Simulation summary

tetraberyllium boride (Be4B) (P4/nmm, no. 129) | vdW-DF-cx | elastic constant C33: 302 GPa | elastic constant C44: 167 GPa | elastic constant C66: 105 GPa
α-scandium | MS2 | elastic constant C33: 118 GPa | elastic constant C44: 39.6 GPa | elastic constant C66: 34.6 GPa; vs expt.: C33 = 107 GPa (hexagonal, single crystal, 298 K), C44 = 27.2 GPa (α, close-packed hexagonal, single crystal, 300 K), C66 = 29.8 GPa (hcp, 300 K)
wurtzite AlN (P63mc) | BEEF-vdW | elastic constant C33: 360 GPa | elastic constant C44: 115 GPa | elastic constant C66: 127 GPa; vs expt.: C33 = 395 GPa (wurtzite), C44 = 125 GPa (wurtzite, 298 K), C66 = 135 GPa (wurtzite, 300 K)
alpha-WB (I41/amd) | r²SCAN+rVV10 | elastic constant C33: 631 GPa | elastic constant C44: 247 GPa | elastic constant C66: 276 GPa
terbium tetraboride (TbB4) (P4/mbm, no. 127) | HSE06+D3 | elastic constant C33: 487 GPa | elastic constant C44: 132 GPa | elastic constant C66: 151 GPa
CaFeSi2O6 hedenbergite | PBE0 | elastic constant C33: 258 GPa | elastic constant C44: 66.8 GPa | elastic constant C66: 22.6 GPa
RbTi2(PO4)3 (R-3c, no. 167) | HSE | elastic constant C33: 246 GPa | elastic constant C44: 87.5 GPa | elastic constant C66: 55.1 GPa
C15 Laves phase TaV2 | RPBE | elastic constant C33: 244 GPa | elastic constant C44: 27.8 GPa | elastic constant C66: 27.8 GPa
Nb2CAs MAX phase (P63/mmc) | B3LYP | elastic constant C33: 377 GPa | elastic constant C44: 162 GPa | elastic constant C66: 120 GPa
trimanganese tetraoxide (Mn3O4) (I4_1/amd, no. 141) | GGA-PBEsol | elastic constant C33: 150 GPa | elastic constant C44: 40.7 GPa | elastic constant C66: 26.3 GPa
AlB2-type scandium diboride (P6/mmm, no. 191) | HSE06+D3 | elastic constant C33: 434 GPa | elastic constant C44: 218 GPa | elastic constant C66: 260 GPa
CABB double perovskite | B3LYP | elastic constant C33: 26.1 GPa | elastic constant C44: 6.3 GPa | elastic constant C66: 6.3 GPa; vs expt.: C44 = 10.1 GPa (single crystal, 293 K, Brillouin light scattering)
alpha-CsCl (Pm-3m) | r²SCAN+D3 | elastic constant C33: 38.8 GPa | elastic constant C44: 10.6 GPa | elastic constant C66: 10.6 GPa; vs expt.: C44 = 8.063 GPa (300 K)
strontianite (SrCO3) (Pnma) | GGA-PBEsol | elastic constant C33: 107 GPa | elastic constant C44: 37.5 GPa | elastic constant C66: 26.1 GPa
LaCOB (Ca4LaO(BO3)3) (Cm, no. 8) | GGA-PBEsol | elastic constant C33: 157 GPa | elastic constant C44: 31.7 GPa | elastic constant C66: 43.3 GPa
AlSb (F-43m) | r²SCAN+rVV10 | elastic constant C33: 87.2 GPa | elastic constant C44: 41.2 GPa | elastic constant C66: 41.2 GPa; vs expt.: C44 = 41.55 GPa (sphalerite, 300 K, ultrasonic wave propagation)
karelianite (vanadium(III) oxide) | r²SCAN+D4 | elastic constant C33: 365 GPa | elastic constant C44: 99.5 GPa | elastic constant C66: 92.9 GPa; vs expt.: C33 = 316 GPa (high-temperature metallic phase, 298 K), C44 = 80 GPa (high-temperature metallic phase, 273 K)
wurtzite BeO (P63mc) | LAK | elastic constant C33: 496 GPa | elastic constant C44: 151 GPa | elastic constant C66: 175 GPa; vs expt.: C33 = 490 GPa (from X-ray data), C44 = 153 GPa (bromellite, 298 K), C66 = 167 GPa (from X-ray data)
garnet-type Co3Al2Si3O12 | vdW-DF2 | elastic constant C33: 268 GPa | elastic constant C44: 76.5 GPa | elastic constant C66: 76.5 GPa
Zr2SnC MAX phase (P63/mmc) | vdW-DF2 | elastic constant C33: 203 GPa | elastic constant C44: 71.4 GPa | elastic constant C66: 66.7 GPa
corundum-type titanium sesquioxide (R-3c, no. 167) | revPBE+D3 | elastic constant C33: 314 GPa | elastic constant C44: 96.3 GPa | elastic constant C66: 87.2 GPa
barium manganese fluoride (BaMnF4) (Cmc2_1, no. 36) | optB88-vdW | elastic constant C33: 63.0 GPa | elastic constant C44: 18.6 GPa | elastic constant C66: 22.8 GPa
zirconium tungstate (ZrW2O8) (P2_13, no. 198) | SCAN | elastic constant C33: 152 GPa | elastic constant C44: 27.9 GPa | elastic constant C66: 27.9 GPa; vs expt.: C44 = 29.4 GPa (0 K, resonant ultrasound)
scheelite-type PWO (I4_1/a, no. 88) | vdW-DF-cx | elastic constant C33: 94.9 GPa | elastic constant C44: 25.0 GPa | elastic constant C66: 42.1 GPa
defect stannite HgIn2Te4 | r²SCAN | elastic constant C33: 36.5 GPa | elastic constant C44: 17.6 GPa | elastic constant C66: 24.7 GPa; vs expt.: C33 = 44.7 GPa (defect stannite, single crystal, 77 K or room temperature, ultrasonic pulse superposition), C44 = 21.4 GPa (defect stannite, single crystal, ultrasonic pulse superposition), C66 = 24.1 GPa (defect stannite, single crystal, ultrasonic pulse superposition)
uvarovite garnet Ca3Cr2Si3O12 | MS2 | elastic constant C33: 305 GPa | elastic constant C44: 84.3 GPa | elastic constant C66: 84.3 GPa; vs expt.: C44 = 84 GPa (uvarovite, garnet, single crystal, 298 K)
rock-salt YS (Fm-3m) | r²SCAN+D4 | elastic constant C33: 251 GPa | elastic constant C44: 26.8 GPa | elastic constant C66: 26.8 GPa; vs expt.: C44 = 30 GPa
half-Heusler zirconium nickel tin (F-43m, no. 216) | GGA-PBEsol | elastic constant C33: 259 GPa | elastic constant C44: 72.4 GPa | elastic constant C66: 72.4 GPa
calcite-type manganese(II) carbonate | PBE0 | elastic constant C33: 124 GPa | elastic constant C44: 40.5 GPa | elastic constant C66: 61.0 GPa; vs expt.: C33 = 133 GPa (Brillouin scattering), C44 = 44.5 GPa (Brillouin scattering), C66 = 66 GPa (Brillouin scattering)
Mn3Sn (P6_3/mmc, no. 194) | DFT-LDA | elastic constant C33: 364 GPa | elastic constant C44: 30.9 GPa | elastic constant C66: 85.3 GPa; vs expt.: C33 = 165.3 GPa (hexagonal kagome, antiferromagnetic, single crystal, 300 K, resonant ultrasound spectroscopy), C44 = 52 GPa (hexagonal kagome, antiferromagnetic, single crystal, 300 K, resonant ultrasound spectroscopy), C66 = 50.8 GPa (hexagonal kagome, antiferromagnetic, single crystal, 300 K, resonant ultrasound spectroscopy)
rock-salt europium(II) oxide | BLYP | elastic constant C33: 172 GPa | elastic constant C44: 54.9 GPa | elastic constant C66: 54.9 GPa; vs expt.: C44 = 54.2 GPa (78 K)
Bi2Ga4O9 (Pbam, no. 55) | vdW-DF3-opt2 | elastic constant C33: 201 GPa | elastic constant C44: 61.4 GPa | elastic constant C66: 70.1 GPa